Computed values

Within r²SCAN+rVV10, Nb2O4BrCl (space group P-1) is found to have an energy of formation of -2.45 eV/atom.

Within r²SCAN+rVV10, hexagonal BiNa3S4 (space group P63/mmc) is found to have a volume of 22.3 Å³/atom.

hexagonal GaMgPr(11-20) surface (space group P-62m) was studied in DFT (r2SCAN), where its surface energy equals 1.11 J/m2.

monoclinic AlNaF4 (space group C2) was studied in DFT (r2SCAN), where its volume equals 13.5 Å³/atom. As measured, AlNaF4 (Cmcm) has a volume of 11.84 Å³/atom (diffraction).

CdTe: CdTe with 1 As and 3 Se added, and 3 Te removed, in charge state +1, structure 92964d was studied in our DFT code (PBEsol), where its energy from the start equals 0.06 eV.

Within our DFT code (PBEsol), Si: silicon with 3 Cu added and 1 Si removed, in charge state +1, structure b9b547 is found to have an energy from the start of -1.04 eV.

Within DFT (r2SCAN), cubic ordered LiBa0.5Ca0.5H3 (space group Fm-3m) is found to have a net moment of 0.00 μB/atom.

Within TASK, tetragonal MgK2Cl4 (space group I4/mmm) is found to have a computed excess of the least direct gap over the band gap in TASK of 0.25 eV.

monoclinic ordered W0.8Mo0.2C(1 1 -2) surface (space group C2) was studied in learned potential, on a structure that it relaxed and DFT didn't, where its adsorption energy of N by a learned potential, on a structure that it relaxed and DFT didn't equals -1.19 eV.

Within hybrid DFT (HSE06), Tl2O2(CO3) (space group Cmcm) is found to have a computed least direct gap of 1.80 eV.

TaC/HfO2/SiO2 (t_HfO2 = 2.5 nm, t_SiO2 = 0.5 nm, O plane with 3 N, contact plane with 4 Mo) was studied in VASP (PBE), where its threshold voltage equals 0.148 V, its log10 of the gate leakage equals -5.16 A/cm² and its effective work function equals 4.35 eV.

TaPtSi (space group Pnma) was studied in DFT (r2SCAN), where its density equals 14.84 g/cm³, its energy above competing phases equals -34 meV/atom, its cohesive energy equals 6.86 eV/atom and its states at Fermi level equals 0.48 per eV per atom.